Task: estimate the MACE-MPA-0 (machine-learned potential) result for molybdenum phosphide (MoP) (space group P63/mmc, hexagonal).
Answer: volume 14 Å³/atom
Experimentally, MoP (P-6m2) has a volume of 14.35 Å³/atom (diffraction).

Task: estimate the PBE result for In2AlN3 (space group I-4m2, tetragonal).
Answer: elastic constant C33 192.9 GPa and elastic constant C44 93.70 GPa

Q: What does optB88-vdW give for MnNi (space group Amm2) (+2% uniaxial strain along [010])?
A: The largest spin moment on one atom is 2.408 μB, the energy relative to the unstrained cell is 1.597 meV/atom and the uniaxial stress, positive in tension is 1.713 GPa.

Task: estimate the PBE result for Hf2ZrTiO8 (space group P-4m2, tetragonal).
Answer: calculated band gap 2.3 eV

Q: What does r2SCAN+rVV10 give for Ga3PAsSb (space group Imm2, orthorhombic)?
A: The calculated band gap is 0.4 eV.

Task: estimate the HSE06@PBE result for AlB5N6 (space group P3m1, trigonal) (+2% uniaxial strain along [1-100]).
Answer: calculated band gap 4.8 eV

Q: What does PBE+D2 give for aluminum nitride (AlN) (+2% uniaxial strain along [0001])?
A: The lowest optical phonon at the zone centre (negative if imaginary) is 223.9 cm⁻¹.

Q: What does PET-OMAD-S (machine-learned potential) give for Hg4MgSeTe4 (space group R3m)?
A: The lowest optical phonon at the zone centre (negative if imaginary) is 12.48 cm⁻¹.